Computed values

According to PET-OMAD-S (machine-learned potential), W$_{4}$ZnGeC$_{2}$ (#187) has a second-order elastic constant C$_{44}$ of 118.2 GPa, a VRH Poisson's ratio of 0.312, a longitudinal wave velocity of the polycrystalline aggregate of 4.803 km/s, a S-wave velocity of the polycrystalline material of 2.512 km/s and a Debye temperature from elastic constants of 354.4 K. At the SOGGA level, PbSnSSe (R3m) shows an average volume per atom of 25.6 Å³/atom. According to r2SCAN+D3(BJ), ZrTiVS$_{6}$ (#156) has a D(E) averaged from about 0.2 eV below to about 0.2 eV above E$_{F}$ of 0.190 states/eV per atom, a DOS spin polarization near E$_{F}$ of 85.19 % and a largest local magnetic moment (spin contribution) of 1.245 μB. According to DFT (r2SCAN), Co2NiGe2 (R3m) (+0.8% uniaxial strain along [11-20]) has a minimum optical phonon frequency ω$_{min}$ at the Γ point (imaginary modes negative) of 128.4 cm-1. At the DFT (PBEsol) level, IrPtSi (#216) shows an incompressibility of 261 GPa. At the SCAN level, Ga$_{2}$Sb (#194) (under uniaxial strain of -1.2% in the [0001] direction) shows a uniaxial tensile stress (negative in compression) of -0.333 GPa. According to hybrid DFT (HSE06), HfRhPt (#44) (remark: doubtful: it relaxed to a cell whose proportions differ from the given one's by over 8%) has an average volume per atom of 16.7 Å³/atom. According to DFT (PBEsol), ZB GaAs (+6.75% shear deformation between [001] and [110]) (remark: without LO-TO splitting) has a highest Γ-point phonon frequency of 270 cm-1. Measurements on unstrained GaAs (F-43m) find a highest zone-centre phonon of 269.1 cm⁻¹ (polycrystal, 295 K, micro-Raman).